DFT results

DFT-r2SCAN run on Al15Ge16SbO48 (P312) finished: atomic volume = 11.9 Å³ per atom
DFT-r2SCAN run on ErPdTl (P-62m) finished: atomic volume = 21.5 Å³ per atom [expt.: volume = 21.24 Å³/atom (diffraction)]
r2SCAN+rVV10 run on Rb4BaI6 (R-3c) finished: atomic volume = 47.9 Å³ per atom
r2SCAN+rVV10 run on La3CuSi2 (Pnma) finished: atomic volume = 26.0 Å³ per atom
DFT-r2SCAN run on ZrRhGe (Pnma) finished: atomic volume = 16.7 Å³ per atom
DFT-r2SCAN run on RaSi4O9 (P321) finished: atomic volume = 12.0 Å³ per atom
r2SCAN+rVV10 run on zincblende GaP (F-43m) finished: atomic volume = 20.1 Å³ per atom [expt.: volume = 20.24 Å³/atom (diffraction)]
DFT-PBEsol run on VNiB (Pnma) finished: atomic volume = 9.3 Å³ per atom
DFT-r2SCAN run on Mg3In5 (I4/mmm) finished: atomic volume = 23.5 Å³ per atom
DFT-r2SCAN run on BaW31 (Fm-3m) finished: atomic volume = 16.2 Å³ per atom
DFT-r2SCAN run on SmAuCd (P-62m) finished: atomic volume = 23.4 Å³ per atom
B3LYP run on Si28BC3 (I-43m) finished: atomic volume = 17.9 Å³ per atom
r2SCAN0 run on Mg7PdSc16O32 (P-43m) finished: atomic volume = 11.9 Å³ per atom
DFT-r2SCAN run on Zr2Ni3Si4 (Cmce) finished: atomic volume = 13.5 Å³ per atom
optB86b-vdW run on TbGaI (P-3m1) finished: atomic volume = 28.6 Å³ per atom
DFT-r2SCAN run on HgZnGe2As4 (I-4) finished: atomic volume = 23.9 Å³ per atom
DFT-r2SCAN run on MnFe14Ga (Cmmm) finished: atomic volume = 12.0 Å³ per atom
DFT-r2SCAN run on LiGaS2 (Pna21) finished: atomic volume = 20.1 Å³ per atom [expt.: volume = 19.90 Å³/atom (diffraction)]
r2SCAN+U run on LiMnSi2O6 (C2/c) finished: atomic volume = 10.5 Å³ per atom
PBE0 run on NaAg7Au8F32 (I422) finished: atomic volume = 15.6 Å³ per atom
DFT-r2SCAN run on In3Se4 (C2/m) finished: atomic volume = 27.7 Å³ per atom
DFT-r2SCAN run on Ba8Nb7VO28 (Cm) finished: atomic volume = 20.2 Å³ per atom
DFT-r2SCAN run on BiSc2O2 (I4/mmm) finished: atomic volume = 17.1 Å³ per atom
r2SCAN+rVV10 run on BaMgCdSe3 (Cmcm) finished: atomic volume = 26.4 Å³ per atom
DFT-r2SCAN run on Ag5Cd8 (I-43m) finished: atomic volume = 19.3 Å³ per atom [expt.: volume = 19.00 Å³/atom (diffraction)]
DFT-r2SCAN run on GdAg2 (I4/mmm) finished: atomic volume = 21.8 Å³ per atom [expt.: volume = 21.84 Å³/atom (diffraction)]
r2SCAN+rVV10 run on ScTiSb (I4/mmm) finished: atomic volume = 20.8 Å³ per atom
DFT-r2SCAN run on Y4Bi8Ta3WO28 (P2/m) finished: atomic volume = 14.1 Å³ per atom
DFT-r2SCAN run on Ti11B24As (R-3m) finished: atomic volume = 8.7 Å³ per atom
DFT-r2SCAN run on Ta2WSn (P42/mmc) finished: atomic volume = 17.8 Å³ per atom
r2SCAN+rVV10 run on CuZn7 (P-6m2) finished: atomic volume = 13.4 Å³ per atom
DFT-HSE06 run on high cristobalite (SiO2) finished: atomic volume = 16.9 Å³ per atom [expt.: volume = 15.04 Å³/atom (diffraction)]